Simulation summary

1. CoCuAl2 (Pmn21), (100) surface, 8.3 Å film: DFT-LDA N(E) within ~0.2 eV of E<sub>F</sub> 0.402 states/eV per atom
2. (110)-oriented cubic AlN surface (F-43m), slab thickness = 4.6 Å: DFT (PBE) electron affinity χ 3.6 eV; vs experiment: AlN (P63mc): electron affinity 1.9 eV
3. ZnO (P42/mnm), (100) surface, 5.5 Å film: DFT (PBEsol) electron affinity χ 4.1 eV; vs experiment: ZnO (wurtzite, P63mc): electron affinity 4.35 eV
4. (100)-oriented TiNbGeSi<sub>3</sub> surface (C2), slab thickness = 6.3 Å: r2SCAN meta-GGA E<sub>vac</sub> − E<sub>F</sub> 4.3 eV
5. ordered Zr<sub>0.5</sub>Ti<sub>0.5</sub>Se<sub>2</sub>, Al incorporated on the Ti sublattice in a sheet, with 16.7% aluminum and +0.5% equibiaxial strain in the sheet plane: DFT (PBEsol) thickness excluding van der Waals radii 3.214 Å, average distance from the impurity site to the 6 nearest atoms 2.583 Å, areal strain based on area per atom 0.000 %
6. AgBiCr<sub>2</sub>O<sub>8</sub> (I-4): rVV10+U atomic volume 13 Å³ per atom; vs experiment: volume 12.94 Å³/atom (diffraction)
7. VFe2Al (Fm-3m), Zn substituting for Fe, 1 in 16: DFT (PBEsol) ΔE<sub>sub</sub> 1.4 eV
8. AuCu<sub>3</sub>Sn<sub>4</sub> (C2/m), Cd incorporated on the Au sublattice, sublattice concentration 1/4: DFT (PBE) ΔE<sub>sub</sub> 0.9 eV
9. Cs2CdHgBr6 (Fm-3m): r2SCAN meta-GGA (remark: doubtful: the cell and its end members may not have kept one structure) enthalpy of mixing ΔH<sub>mix</sub> from the Pm-3m end members CsCdBr<sub>3</sub> and CsHgBr<sub>3</sub> 4.690 meV/atom
10. FeNbO<sub>4</sub> (F222), Zn incorporated on the Fe sublattice, sublattice concentration 1/8: r2SCAN meta-GGA total spin moment per cell 4 μB, largest on-site spin moment 3.844 μB
11. InGaS2 (Pmn21): HSE06@PBE calculated energy band gap 2.1 eV
12. Pt<sub>2</sub>Si (P31m): optB88-vdW N(E) within ~0.4 eV of E<sub>F</sub> 0.190 states/eV per atom